DFT results

AgAlTe2 in I-42d, -1.5% uniaxial strain along [100] by HSE06 => calculated band gap Eg 2.12 eV [observed: unstrained AgAlTe2 (I-42d): band gap = 2.35 eV]
CdMnTe2 in Cm, -1.5% uniaxial strain along [010] by PBEsol => d_max from Cd to its first coordination shell 2.799 angstrom, mean lateral strain ε_lat 0.551 %
body-centered tetragonal zinc(II) oxide, +2% isotropic strain within the (001) plane by r2SCAN (remark: without LO-TO splitting) => highest-frequency Γ mode without LO–TO splitting 589 cm^-1 [observed: ZnO (P63mc): highest zone-centre phonon = 552 cm⁻¹ (the silent B1 mode, at 10 K, by inelastic neutron scattering, on a single crystal)]
rock-salt SnTe in Fm-3m by vdW-DF-cx (remark: doubtful: the gap is so narrow that the bands may be crossed or inverted) => calculated minimum direct band gap 0.057 eV [observed: band gap = 0.3 eV (rock-salt, 0 K, direct)]